DFT results

With r2SCAN, we obtain for tetragonal Ag2BaSi2 in I4/mmm (ε_biax = -1% in the (110) plane) a strain normal to the (110) plane of 0.890 %. Experiment gives PbTe (Fm-3m) a volume of 33.36 Å³/atom (120 K, diffraction). Calculations on hexagonal lead monotelluride in P63/mmc with r2SCAN yield a volume of 35 Å³ per atom. With PBEsol, we obtain for Hg3S2Se in P-4m2 an elastic constant C44 of 23.06 GPa, a Poisson's ratio (Hill average) of 0.378, a longitudinal speed of sound in a polycrystal of 3.153 km/s, a transverse speed of sound in a polycrystal of 1.395 km/s and an elastic Debye temperature of 157.3 K. With r2SCANh, we obtain for orthorhombic ordered AlP0.2As0.4Sb0.4 in Imm2 a volume of 25 Å³ per atom. Calculations on SrLa2Te2F4 in I4/mmm with HISS yield an elastic Debye temperature of 309.3 K. With PBEsol, we obtain for trigonal ordered TiTa0.5Nb0.5N2 in P3m1 a volume of 12 Å³ per atom. With PBEsol, we obtain for tetragonal B4CO4 in I-4 (remark: without LO-TO splitting) a highest zone-center phonon of 1159 cm⁻¹. With optPBE-vdW, we obtain for 2H-stannic sulfide (-3% uniaxial strain parallel to [1-100]) a volume of 24 Å³ per atom. Calculations on BaCaIrAgN in Imma with PET-OMat-S (machine-learned potential) yield a volume of 23 Å³ per atom. Measurements on unstrained CuAlSe2 (I-42d) find a volume of 21.54 Å³/atom (diffraction). Calculations on chalcopyrite CuAlSe2 in I-42d (+2.25% uniaxial strain along [110]) with PBEsol yield a volume of 21 Å³ per atom. Calculations on monoclinic SnSr3Li4SiN6 in Cm with r2SCAN (remark: doubtful) yield a hole mass (harmonic mean over directions) of 1.183 m_e. With HSE06, we obtain for orthorhombic NbTaGe in Fmmm (+1% uniaxial strain parallel to [001]) a density of states within about 0.2 eV of the Fermi level of 0.483 states/eV per atom, an energy relative to the unstrained cell of 1.302 meV/atom and a uniaxial stress, positive in tension of 2.754 GPa. With PBEsol, we obtain for orthorhombic In2CaTe4 in Cccm a formation energy of -0.6 eV per atom. Calculations on tetragonal ordered GaP0.25As0.5Sb0.25 in I-4 with PBEsol yield a bulk modulus of 68 GPa. Experimentally, SnIr (P63/mmc) has a volume of 19.05 Å³/atom (diffraction). With AM05, we obtain for NiAs-type SnIr a volume of 19 Å³ per atom. Calculations on tetragonal NiV in P4/mmm with PET-OMat-S (machine-learned potential) (remark: without LO-TO splitting) yield a highest zone-center phonon of 276 cm⁻¹.